Compound & Symmetry & System & Functional & Remark & Computed band gap [eV] & observed \\
\hline
orthorhombic NiSi & Pmmn, no. 59 & +3.38% [001]/[010] shear strain & MS-B86bl & - & 0.00 & unstrained NiSi (Pnma): band gap 0 eV (a metal, no gap) \\
tetragonal GaPt₂SbZr₂ & I4̄2d, no. 122 & P = 4 GPa & HSE06 hybrid DFT & - & 1.48 & - \\
HfTiIn & P4/nmm & - & rMS-RPBEl & - & 0.00 & - \\
hexagonal SnZnZr & P6₃/mmc, no. 194 & - & HSE06 hybrid DFT & - & 0.00 & - \\
orthorhombic CaCl₂O₄Sb₂Sr & Amm2, no. 38 & - & HSE06 hybrid DFT & - & 4.25 & - \\
Be2ZnSe3 & Cc & +3.6% biaxial strain in the (001) plane & HSE06 hybrid DFT & - & 3.41 & - \\
rhombohedral Na₂O₈PbSe₂ & R3̄m, no. 166 & - & mBJ & - & 5.37 & - \\
vacancy-ordered layered perovskite Bi₂Br₉Cs₃ & - & biaxially strained by +1.5% in the (0001) plane & r2SCAN meta-GGA & - & 2.86 & Bi2Br9Cs3 (P-3m1): band gap 2.59 eV (undoped) \\
monoclinic AsGa₃Hg₃Sb₂Te₃ & Cm, no. 8 & - & HSE06 hybrid DFT & - & 0.00 & - \\
Li2TiN2 & P-3m1 & - & r2SCAN meta-GGA & - & 1.21 & - \\
orthorhombic CrSi₂ & Fddd, no. 70 & biaxially strained by +1% in the (001) plane & DFT-LDA & doubtful: the gap is so narrow that the bands may be crossed or inverted & 0.02 & unstrained CrSi2 (hexagonal): band gap 0.35 eV (indirect, optical measurements) \\
orthorhombic O₆Pd₂PtTc & Cmmm, no. 65 & - & PBEsol+SOC & - & 0.00 & - \\
rhombohedral C₂Ge₃Sn₃ & R3m, no. 160 & - & HSE06 hybrid DFT & - & 0.00 & - \\
tetragonal Al₃As₄Ga & I4̄2m, no. 121 & - & HSE06@PBE & - & 2.08 & Ga0.25Al0.75As (alloy, F-43m): band gap 2.0 eV (300 K, indirect, Schottky barrier photoresponse) \\
cubic AlCu₂Pd & F4̄3m, no. 216 & - & r2SCAN meta-GGA & - & 0.00 & - \\
tetragonal Br₅Fr₂P & I4mm, no. 107 & - & PBE0 & - & 4.04 & - \\